monoclinic hafnium dioxide [P2₁/c, no. 14], -2% biaxial strain in the (001) plane by DFT-PBEsol -> m_e* 1.48 m₀
CaTi₂S₄ [I4₁/amd, no. 141] by PET-OMat-S (machine-learned potential) -> energy difference ΔE with respect to the P2/m phase 106.4 meV/atom
ScNbO₄ (scandium orthoniobate) [Cmmm, no. 65], on the lattice of GaNbO4 by DFT-HSE06 -> calculated energy gap 3.64 eV [measured: unstrained ScNbO4 (monoclinic wolframite-type, P2/c): band gap = 4.8 eV (powder, UV-vis diffuse reflectance)]
GaAlSb₂ [R3m, no. 160], -2.25% uniaxial strain along [0001] by DFT-PBEsol -> V/N 28.6 Å³/atom
Pt4Pd [C2/m], +1% biaxial strain in the (001) plane by DFT (LDA) -> density of electronic states g(E) within roughly 0.2 eV on either side of the Fermi level 1.818 states/eV per atom
NbPtTe₄ [P2/m, no. 10] by AM05 -> density of electronic states g(E) within roughly 0.2 eV on either side of the Fermi level 0.642 states/eV per atom
AuTlSeTe [P3m1, no. 156], at 2 GPa by DFT-HSE06 -> calculated energy gap 0.00 eV
Ge₇C [Amm2, no. 38] by DFT-PBE -> density of electronic states g(E) within roughly 0.2 eV on either side of the Fermi level 0.130 states/eV per atom
Cd₃Se₂Te [P3̄m1, no. 164] by DFT-r2SCAN -> density 6.977 g/cc, mean nearest-neighbor separation 2.887 Å, a-axis lattice constant 4.103 Å, lattice parameter c 10.16 Å, mean distance d_avg of the 6 nearest atoms from the Cd site 2.914 Å
ZrSiO4 [F-43m] by SevenNet-0 (machine-learned potential) -> B_0 107 GPa [measured: ZrSiO4 (zircon, tetragonal, I41/amd): bulk modulus = 230 GPa (earlier measurement)]
Pb4S3Se [R-3m], -4.5% biaxial strain in the (0001) plane by DFT-PBEsol -> a-axis lattice constant 4.019 Å, lattice parameter c 43.25 Å, density 8.266 g/cc, mean nearest-neighbor separation 2.928 Å, minimum distance from Se to its nearest neighbors 2.999 Å, maximum distance from Se to its first-shell neighbors 2.999 Å
wurtzite SiGe by PET-OMat-S (machine-learned potential) -> V/N 21.9 Å³/atom
Ga₄PAs₃ [Amm2, no. 38] by PBEsol+SOC -> directionally averaged hole effective mass (harmonic mean) 0.106 m₀
NaMgAs [P4/nmm], -1.5% uniaxial strain along [100] by GW (G0W0 from PBE) -> calculated energy gap 1.84 eV
In₂GaAl₂P₅ [R3m, no. 160], +3.6% uniaxial strain along [1-100] by DFT-r2SCAN (remark: doubtful) -> static relative permittivity 11.4
Mn₂OSeI₂ [Pmm2, no. 25] by DFT (LDA) -> magnetic moment per atom 1.35 μ_B/atom